Computed values

At the GGA-PBEsol level, chalcopyrite BeSiN2 in I-42d (-1.6% uniaxial strain along [001]) shows a volume of 8.3 Å³ per atom. Experimentally, unstrained BeSiN2 (Pna21) has a volume of 8.36 Å³/atom (diffraction).